First-principles data

Calculations on MgLuIn3Al3 (space group P-4m2) with PET-OMat-S (machine-learned potential) yield a volume per atom of 21.4 Å³ per atom. With PBEsol, we obtain for ZrMoP2 (space group Imm2) (+1.5% uniaxial strain along [001]) a volume per atom of 16.1 Å³ per atom. Calculations on PbTiO3 (space group Amm2) with PBE+U yield a volume per atom of 12.9 Å³ per atom. In the lab, PbTiO3 (P4mm) shows a volume of 12.63 Å³/atom (diffraction). With SevenNet-0 (machine-learned potential), we obtain for Nb4BCS2 (space group P-3m1) a volume per atom of 14.1 Å³ per atom. With PBEsol, we obtain for MgCd2ZnO4 (space group Amm2) (-1.2% biaxial strain in the (001) plane) a volume per atom of 13.8 Å³ per atom. With LDA, we obtain for 3R-MoSSe (space group R3m) a volume per atom of 17.9 Å³ per atom. With Stillinger-Weber (force field), we obtain for CdHgZnS3 (space group P3m1) (-3.6% biaxial strain in the (0001) plane) a volume per atom of 22.1 Å³ per atom. Calculations on TiNbCu3 (space group I4mm) (+0.5% biaxial strain in the (001) plane) with PBEsol yield a volume per atom of 13.7 Å³ per atom. With PBEsol, we obtain for Ba2Ag2PBi (space group P-6m2) (+1.5% biaxial strain in the (11-20) plane) a volume per atom of 29.2 Å³ per atom. With PBEsol, we obtain for TiSi3O8 (space group R3m) (R3m order with 50% unlike pairs) a volume per atom of 18.8 Å³ per atom. With MACE-MPA-0 (machine-learned potential), we obtain for HfZr2VO8 (space group C222) a volume per atom of 13.9 Å³ per atom. With PBEsol, we obtain for V5CN4 (space group R-3m) (+2% biaxial strain in the (11-20) plane) a volume per atom of 8.7 Å³ per atom. With PBE, we obtain for Mn5SiP3 (space group C2/c) a volume per atom of 12.8 Å³ per atom. With PBEsol, we obtain for Sn2GePb (space group P3m1) (-3% uniaxial strain along [0001]) a volume per atom of 32.4 Å³ per atom. Calculations on Ti2BiAlO6 (space group P4/mmm) (at 5 GPa) with PBEsol yield a volume per atom of 11.4 Å³ per atom. Calculations on t-HfO2 (-1.6% biaxial strain in the (001) plane) with SevenNet-l3i5 (machine-learned potential) yield a volume per atom of 11.0 Å³ per atom. Measurements on unstrained HfO2 (P21/c) find a volume of 11.53 Å³/atom (diffraction).